Simulation summary

Compound  Space group  Case  Theory  Remark  Result  observed
tetragonal LaAsO4 (lanthanum arsenate)  I41/amd, #141  under an applied pressure of 12 GPa  PET-OMat-S+D3(BJ) (machine-learned potential)  -  minimum optical phonon frequency ω_min at the Γ point (imaginary modes negative) -81.24 cm-1  -
trigonal InGaAlAs3  P3m1, #156  -  SevenNet-l3i5 (machine-learned potential)  -  shear modulus (VRH average) 27.26 GPa; Young's modulus E in the Hill approximation 70.44 GPa; second-order elastic constant C11 96.63 GPa; second-order elastic constant C12 37.77 GPa; second-order elastic constant C13 34.40 GPa; second-order elastic constant C33 102.2 GPa  -
orthorhombic MnFe2Co  Pmmm, #47  -  LDA (VWN)  -  magnetic moment 0.00 Bohr magnetons per atom  -
PbTi2SnO6  P4/mmm  -  HSE06  -  calculated E_g 2.31 eV  -
tetragonal Sr2CaTi3O9  P4/mmm, #123  under an applied pressure of 1.5 GPa  rigid-ion Morse (force field)  -  volume per atom 11.7 Å³/atom  -
rock-salt ytterbium monoselenide  Fm-3m, #225  +2% equibiaxial strain in (001)  PBEsol  -  minimum optical phonon frequency ω_min at the Γ point (imaginary modes negative) 118.1 cm-1; average electronic part of the relative permittivity 6.021; n_∞ (orientational average) 2.454; optical anisotropy Δn (n_e − n_o) 0.015  -
tetragonal NaAuS2  I41/amd, #141  -  PET-MAD-S 1.6 (machine-learned potential)  without LO-TO splitting  highest Γ-point phonon frequency 324 cm-1  -
cubic BTO  -  -  PBEsol  -  minimum optical phonon frequency ω_min at the Γ point (imaginary modes negative) -200.7 cm-1  -
NbSnSe4  -  atomically thin sheet  WC  -  DOS within ~0.2 eV of E_F 0.438 states/eV per atom  -
Ba2BiTaO6  Pmm2  -  PBE  -  a-axis lattice constant 4.079 Å; b-axis lattice constant 8.041 Å; length of lattice vector c 5.572 Å; mass density 6.911 g/cm^3; mean nearest-neighbour distance 2.140 Å; smallest first-neighbour distance of bismuth 2.207 Å  -
monoclinic HgC2Se2  Pc, #7  -  PBEsol  -  volume per atom 26.1 Å³/atom  -
cubic KMgH3 (potassium magnesium hydride)  Pm-3m, #221  +1.5% (001) biaxial strain, out-of-plane dimension fixed  PBE+D3  without LO-TO splitting  highest Γ-point phonon frequency 1175 cm-1  -
GeBi2Te4  -  atomically thin sheet, uniaxially strained by -1% along a shortest lattice vector  PBE  -  CBM effective mass 0.09 m₀  -
Pb2MgSSe2  Immm  +3% biaxial strain in the (010) plane  LDA  -  calculated minimum direct energy gap 0.854 eV  -
HfCu  Cm  -  PBEsol  -  minimum nearest-neighbour distance for Cu 2.523 Å  -
wurtzite GaP  P63mc  -  PBE  -  a-axis lattice constant 3.880 Å; length of lattice vector c 6.393 Å; mass density 4.012 g/cm^3; mean nearest-neighbour distance 2.381 Å; minimum nearest-neighbour distance for Ga 2.381 Å  GaP (P63mc): a = 3.839, c = 6.34 Å (nanostructure, powder X-ray diffraction); GaP (zincblende, F-43m): density = 4.129 g/cm³
rhombohedral Sc4InN5  R-3m, #166  +2.4% equibiaxial strain in (0001)  PBE  -  energy difference ΔE with respect to the unstrained lattice 17.68 meV atom⁻¹; average in-plane stress (tensile positive) 9.802 GPa  -
monoclinic ZrSe3 (zirconium triselenide)  P21/m, #11  -0.75% strain applied along the [100] axis  optB88-vdW  -  calculated E_g 0.32 eV  unstrained ZrSe3 (ZrSe3 type, P21/m): optical gap = 1.2 eV (optical absorption)
FePt2Ni5  P4/mmm  -  r2SCAN  -  magnetic moment 0.95 Bohr magnetons per atom  -
cubic TaC (tantalum monocarbide)  F-43m, #216  -  PBEsol  -  mass density 11.63 g/cm^3; mean nearest-neighbour distance 2.076 Å; a-axis lattice constant 4.794 Å; average of the 4 shortest interatomic distances from the Ta site 2.076 Å  TaC (cubic, Fm-3m): density = 14.5 g/cm³ (293 K)
cubic Ge3N4 (germanium(IV) nitride)  I-43d, #220  +0.75% equibiaxial strain in (111)  PBEsol  -  a-axis lattice constant 6.834 Å; mass density 5.700 g/cm^3; mean nearest-neighbour distance 1.851 Å; smallest first-neighbour distance of nitrogen 1.850 Å; longest N–neighbour distance in the first coordination sphere 1.857 Å; strain perpendicular to the (111) plane -0.338 %  unstrained Ge3N4 (phase not stated): density = 5.25 g/cm³ (300 K)
Tl2ClI  -  atomically thin sheet, biaxial in-plane strain ε = +3%  HSE06@PBE  doubtful  valence band maximum below the vacuum level 5.80 eV  -
NbMoS3Se  -  atomically thin sheet, biaxial in-plane strain ε = +1%  PBEsol  -  DOS within ~0.2 eV of E_F 0.542 states/eV per atom; energy difference ΔE with respect to the unstrained lattice 2.463 meV atom⁻¹; average in-plane stress σ_2D (+ tensile, − compressive) 1.404 N/m  -
hexagonal GeTiO4  P63mc, #186  -  PBEsol  doubtful  harmonic mean of the directional hole effective masses 2.462 m₀  -
tetragonal Sr2SnTiO6  P4/mmm, #123  starting from the P4mm structure  SevenNet-0 (machine-learned potential)  -  formation energy from the elements -2.70 eV per atom  -
rhombohedral Ge3Ga2Te6  R3m, #160  +2% equibiaxial strain in (0001)  rev-vdW-DF2  -  a-axis lattice constant 4.194 Å; length of lattice vector c 60.08 Å; mass density 6.112 g/cm^3; mean nearest-neighbour distance 2.844 Å; smallest first-neighbour distance of tellurium 2.821 Å; longest Te–neighbour distance in the first coordination sphere 3.007 Å  -
trigonal GaAl2N3  P3m1, #156  -  HSE06@PBE  -  calculated E_g 4.34 eV  GaAl2N3 (alloy, P63mc): band gap = 4.87 eV (film, optical transmittance and reflectance)
trigonal CdZnO2  P3m1, #156  -1% equibiaxial strain in (0001)  PBEsol  without LO-TO splitting  highest Γ-point phonon frequency 545 cm-1  -
Zr4Mo5Fe3  C2/m  -  PET-OMat-S (machine-learned potential)  -  shear modulus (VRH average) 44.91 GPa; Young's modulus E in the Hill approximation 122.8 GPa  -
CoPdNiSi6  Imm2  -0.8% uniaxial strain along [010]  MACE-MPA-0 (machine-learned potential)  -  volume per atom 14.1 Å³/atom  -
A7 antimony  -  -  PET-OMat-S (machine-learned potential)  -  volume per atom 32.0 Å³/atom  volume = 30.21 Å³/atom (299 K, diffraction)
PbFCl-type BaFI  -  +1.6% strain applied along the [100] axis  CHGNet 0.3.0 (machine-learned potential)  -  volume per atom 30.8 Å³/atom  unstrained BaFI (P4/nmm): volume = 28.74 Å³/atom (diffraction)